- Sr2MgRh4As3 [C222], substitutional gold impurity at the rhodium site (site 2 of 3), site fraction 1/12: TM D(E) averaged from about 0.4 eV below to about 0.4 eV above E_F 0.590 states/eV per atom
- Cd2Mn3O8 [C2/m]: GGA-PBEsol (remark: not the ground state) V/N 11.1 Å3/atom [experiment: volume = 11.22 Å³/atom (diffraction)]
- MgTi2Pt2(100) [P4/mbm], film 7.5 angstroms in thickness: r²SCAN specific surface energy 2.25 J/m²
- Hf3Pt2PdZnIn2, thin film exposing the (010) face, approximately 13 Å in thickness, {10-10}-oriented in the parent hexagonal frame, thallium in place of the outermost indium: HSE work function 4.20 eV
- CsCaMnCl6 [C2]: r²SCAN largest atomic spin magnetic moment 3.761 μB
- Pt2Pd7 [P-31m], neutral Pt vacancy, 27-atom cell, Pd-rich: r2SCAN+SOC (remark: doubtful: it includes the strain energy of another functional's geometry) E_form 1.30 eV
- HfNi2Cu [I4/mmm], (100) surface, 3.8 Å film: HISS+SOC work function 3.91 eV
- RuFeIr4 [Pmmm], neutral Fe vacancy, 36-atom cell, from the pure elements: GGA-PBEsol E_form 2.32 eV
- In3N2As [P3m1], substitutional phosphorus impurity at the nitrogen site (site 1 of 2), site fraction 1/8: r2SCAN+D3(BJ)-ATM D(E) averaged from about 0.4 eV below to about 0.4 eV above E_F 0.121 states/eV per atom
- ZnN6 [C2]: PET-OMat-S (machine-learned potential) bulk modulus K 16 GPa
- K2MnH6 [Fm-3m]: PET-OMat-S (machine-learned potential) (remark: without LO-TO splitting) ω_max(Γ) 1719 cm-1
- WCr4 [I4/m], neutral hydrogen interstitial, supercell size: 25 atoms: r2SCAN-L D(E) averaged from about 0.4 eV below to about 0.4 eV above E_F 0.763 states/eV per atom
- rhombohedral LaGaO3 [R-3c]: TASK calculated largest energy gap near the Fermi level 5.429 eV, calculated gap between the highest occupied and lowest unoccupied levels 5.429 eV [experiment: LaGaO3 (orthorhombic perovskite, Pnma): band gap = 4.4 eV]
- Pd3NiCu2 [P4/mmm]: HISS D(E) averaged from about 0.2 eV below to about 0.2 eV above E_F 0.257 states/eV per atom, spin polarization near the Fermi level -35.70 %, largest atomic spin magnetic moment 1.022 μB
- MgAu2F8 [C2/m], two-dimensional crystal, 2L: rVV10 cleaving energy 0.37 J/m²
- MgPtTe [F-43m]: v2-sregTM D(E) averaged from about 0.4 eV below to about 0.4 eV above E_F 0.166 states/eV per atom